Calculated properties

Within EAM (force field), TaTiCo3Cu (R3m) (remark: without LO-TO splitting) is found to have an ω_max(Γ) of 414 cm⁻¹.
Within DFT (PBEsol), RuNi2Ga (P4/mmm) (remark: without LO-TO splitting) is found to have an ω_max(Γ) of 278 cm⁻¹.
SrMnWO6 (P312) was studied in MACE-MPA-0 (machine-learned potential) (remark: without LO-TO splitting), where its ω_max(Γ) equals 737 cm⁻¹.
gamma-ZrH (P42/mmc) was studied in DFT (PBEsol) (remark: without LO-TO splitting), where its ω_max(Γ) equals 1348 cm⁻¹.
Rb2InBiBr6 (Fm-3m) was studied in WC (remark: without LO-TO splitting), where its ω_max(Γ) equals 151 cm⁻¹.
Sr2AuGa (Amm2) was studied in HSE06 hybrid DFT (remark: without LO-TO splitting), where its ω_max(Γ) equals 159 cm⁻¹.
Co4Cu (I4/m) was studied in MACE-MPA-0 (machine-learned potential) (remark: without LO-TO splitting), where its ω_max(Γ) equals 230 cm⁻¹.
CsZnP (P-6m2) was studied in DFT (PBEsol) (remark: without LO-TO splitting), where its ω_max(Γ) equals 314 cm⁻¹.
Ta4SnC2Se (P-6m2) was studied in SevenNet-0 (machine-learned potential) (remark: without LO-TO splitting), where its ω_max(Γ) equals 446 cm⁻¹.
Within DFT (PBEsol), Cu2MnF6 (C2/m) (remark: without LO-TO splitting) is found to have an ω_max(Γ) of 445 cm⁻¹.
RhCuO3 (C2/m) was studied in CHGNet 0.3.0 (machine-learned potential) (remark: without LO-TO splitting), where its ω_max(Γ) equals 523 cm⁻¹.
Rb2KCu3As2 (R-3m) was studied in DFT (PBEsol) (remark: without LO-TO splitting), where its ω_max(Γ) equals 291 cm⁻¹.
Within DFT-LDA, CO2 (P42/mnm) (at 2 GPa) (remark: without LO-TO splitting) is found to have an ω_max(Γ) of 2393 cm⁻¹. In experiments on CO2 (alpha-CO2 (cubic), Pa-3), the highest zone-centre phonon is 2344 cm⁻¹ (film, 65 K, infrared transmission spectroscopy).
MnNiF6 (R-3) was studied in MACE-MPA-0 (machine-learned potential) (remark: without LO-TO splitting), where its ω_max(Γ) equals 585 cm⁻¹.
Within MACE-MPA-0 (machine-learned potential), Rh5Pd4 (I4/mmm) (remark: without LO-TO splitting) is found to have an ω_max(Γ) of 188 cm⁻¹.
Within r2SCAN meta-GGA, Pu4YCo3 (I4/mcm) (remark: doubtful; without LO-TO splitting) is found to have an ω_max(Γ) of 229 cm⁻¹.
UCu5 (F-43m) was studied in PET-MAD-S 1.6 (machine-learned potential) (remark: without LO-TO splitting), where its ω_max(Γ) equals 330 cm⁻¹.
Co2Ni3PtGe6 (Pm) was studied in MACE-MPA-0 (machine-learned potential) (remark: without LO-TO splitting), where its ω_max(Γ) equals 252 cm⁻¹.
PtSn3S6Se2 (C2) was studied in SevenNet-l3i5 (machine-learned potential) (remark: without LO-TO splitting), where its ω_max(Γ) equals 304 cm⁻¹.
MgMnGe (P4/nmm) was studied in DFT (PBEsol) (remark: without LO-TO splitting), where its ω_max(Γ) equals 296 cm⁻¹.
Within PET-OMat-S (machine-learned potential), MnRh5Ni2 (I4/mmm) (remark: without LO-TO splitting) is found to have an ω_max(Γ) of 243 cm⁻¹.
Cu4Ag5 (I4/mmm) was studied in SevenNet-0 (machine-learned potential) (remark: without LO-TO splitting), where its ω_max(Γ) equals 184 cm⁻¹.
Within SevenNet-l3i5+D3(BJ) (machine-learned potential), C8H20AsLiO4 (C2/c) (at 9 GPa) (remark: doubtful: it relaxed to a cell whose proportions differ from the given one's by over 8%; without LO-TO splitting) is found to have an ω_max(Γ) of 3239 cm⁻¹.
Within EAM (force field), TiNi4Au (F-43m) (remark: without LO-TO splitting) is found to have an ω_max(Γ) of 395 cm⁻¹.